Calculated properties

rhombohedral Al2AsSb in R3m by PBEsol -> orientationally averaged effective hole mass (harmonic average) 0.191 mₑ
cubic Ti (titanium) in Im-3m by revPBE -> average volume per atom 17.5 Å^3/atom; vs experiment: volume = 17.68 Å³/atom (298 K, diffraction)
trigonal MgCu2SiS4 in P-3m1 by r2SCAN (remark: doubtful: it includes the strain energy of another functional's geometry) -> ΔHf -0.45 eV/atom
PbF4 in I4/mmm by PBE+D3(BJ) -> εs 10.0
NiAs-type chromium monotelluride, (0001) in-plane biaxial strain of +2%, no out-of-plane cell relaxation by PBE (remark: not the ground state) -> nearest-neighbor distance averaged over all atoms 2.866 angstrom, min. Cr–1NN distance 2.866 angstrom, longest Cr–X distance (X = first-shell neighbor) 3.001 angstrom
tetragonal V2LaLiO7 in I-4m2, ε_[110] = +3%, uniaxial by PBEsol+U -> orientationally averaged effective hole mass (harmonic average) 1.440 mₑ, ΔE vs. the undeformed cell 6.469 meV/atom, σ_uniaxial (tensile > 0) 5.987 GPa
cubic Si4GeC3 in P-43m by PBE -> average volume per atom 13.0 Å^3/atom
rhombohedral Ga4Br7 in R-3m by PBEsol -> average volume per atom 30.3 Å^3/atom
rhombohedral Li16Sb2N8O in R-3, under an applied pressure of 3 GPa by PBE -> unit cell dimension a 5.943 angstrom, c-axis length 25.26 angstrom, D_calc 3.112 g cm⁻³, nearest-neighbor distance averaged over all atoms 1.996 angstrom, min. Sb–1NN distance 2.020 angstrom, longest Sb–X distance (X = first-shell neighbor) 2.022 angstrom
rhombohedral Al8BGe5 in R-3m by PET-OMat-S (machine-learned potential) -> shear modulus (VRH average) 14.66 GPa, VRH-averaged elastic modulus E 40.71 GPa, elastic stiffness coefficient c11 83.29 GPa, elastic stiffness coefficient c12 53.37 GPa, elastic stiffness coefficient c13 42.42 GPa, elastic stiffness coefficient c33 105.9 GPa
SrAl4 in I4/mmm by LDA -> average volume per atom 21.2 Å^3/atom
hexagonal AlScY2O6 in P-6m2, under an applied pressure of 6 GPa by SevenNet-l3i5 (machine-learned potential) -> average volume per atom 12.6 Å^3/atom
tetragonal TiCrCN in P4/mmm, ε_[100] = -3%, uniaxial by PET-OMat-S (machine-learned potential) (remark: not the ground state) -> ΔE vs. the undeformed cell 7.159 meV/atom, σ_uniaxial (tensile > 0) -8.405 GPa
tetragonal NbRuSr2O6 in I4/m by PBE -> net magnetic moment μ 0.10 Bohr magnetons per atom
Cd3ZnI8, sheet by r2SCAN (remark: doubtful) -> CBM effective mass 0.43 mₑ
trigonal Li2MnF6 (lithium hexafluoromanganate(IV)) in P-31c, ε_[0001] = +4.5%, uniaxial by PBEsol+U -> net magnetic moment μ 0.33 Bohr magnetons per atom
tetragonal PbCdCs2Br6 in P4/mmm by HSE06@PBE -> theoretical band gap 1.43 eV
Ga3P2N, two-dimensional (2D) nanosheet by PBE -> conduction band minimum below the vacuum level 4.11 eV
gray antimony (Sb), -3% (10-10) biaxial strain by vdW-DF-C09 (remark: doubtful: this method may have relaxed the cell to another structure than the given one) -> average volume per atom 30.5 Å^3/atom; vs experiment: unstrained Sb (R-3m): volume = 29.99 Å³/atom (78 K, diffraction)
AlSb (aluminum antimonide) by PBEsol -> average volume per atom 29.2 Å^3/atom; vs experiment: volume = 28.86 Å³/atom (diffraction)
rhombohedral NbTi4Zr2N7 in R-3m by LDA -> N(E) within ~0.4 eV of EF 0.381 states/eV per atom
monoclinic ZnBeSTe in Cm, (001) in-plane biaxial strain of +1.6%, no out-of-plane cell relaxation by PBEsol -> ΔE vs. the undeformed cell 4.341 meV/atom, half-trace of the in-plane stress tensor (compression negative) 2.336 GPa
InAlO3 in R3 by PBE (remark: doubtful: it includes the strain energy of another functional's geometry) -> ΔHf -2.13 eV/atom
cubic TlCl (thallium chloride) in Fm-3m by PET-OMAD-S (machine-learned potential) -> shear modulus (VRH average) 6.10 GPa, VRH-averaged elastic modulus E 16.79 GPa, elastic stiffness coefficient c11 49.85 GPa, elastic stiffness coefficient c12 9.04 GPa, elastic stiffness coefficient c44 1.86 GPa, isotropic Poisson ratio (VRH) 0.377; vs experiment: TlCl (Pm-3m): shear modulus = 9.2 GPa, Young's modulus = 25 GPa, Poisson's ratio = 0.33
α-Si3N4 in P31c by PET-OMAD-S (machine-learned potential) -> shear modulus (VRH average) 121.9 GPa, VRH-averaged elastic modulus E 308.4 GPa, elastic stiffness coefficient c11 385.1 GPa, elastic stiffness coefficient c12 141.3 GPa, elastic stiffness coefficient c13 122.6 GPa, elastic stiffness coefficient c33 422.4 GPa; vs experiment: Young's modulus = 310 GPa (α, ceramic); Si3N4 (phase not stated): shear modulus = 121 GPa (ceramic, 298 K, extrapolated to zero porosity)
CaFe2HfO6 in R32 by PBEsol -> net magnetic moment μ 0.57 Bohr magnetons per atom
orthorhombic Ni2FeMn in Pmmm, +2.4% (001) biaxial strain by MEAM (force field) (remark: not the ground state) -> average volume per atom 11.9 Å^3/atom
calcite-type cadmium carbonate by SevenNet-l3i5 (machine-learned potential) -> average volume per atom 12.1 Å^3/atom; vs experiment: volume = 11.39 Å³/atom (diffraction)
tetragonal Ti2SnPbO6 in P4/mmm by PBEsol -> D_calc 7.192 g cm⁻³, nearest-neighbor distance averaged over all atoms 2.113 angstrom, unit cell dimension a 3.910 angstrom, c-axis length 7.818 angstrom, mean bond length between the Ti site and its 6 nearest neighbours 1.955 angstrom
V2Cr2O5F7 in C2 by PBE+U -> unit cell dimension a 9.289 angstrom, lattice parameter b 5.204 angstrom, c-axis length 8.952 angstrom, angle between the a and c axes of the conventional cell 109.1 deg
CuAu-ordered Ga2AsSb by PBEsol -> ΔHf -0.19 eV/atom
Cd4SeS3 in P-43m by PET-OMat-S (machine-learned potential) -> speed of sound (longitudinal, polycrystalline) 3.917 km s⁻¹, S-wave velocity of the polycrystalline material 1.902 km s⁻¹, Debye temperature from elastic wave velocities 211.9 K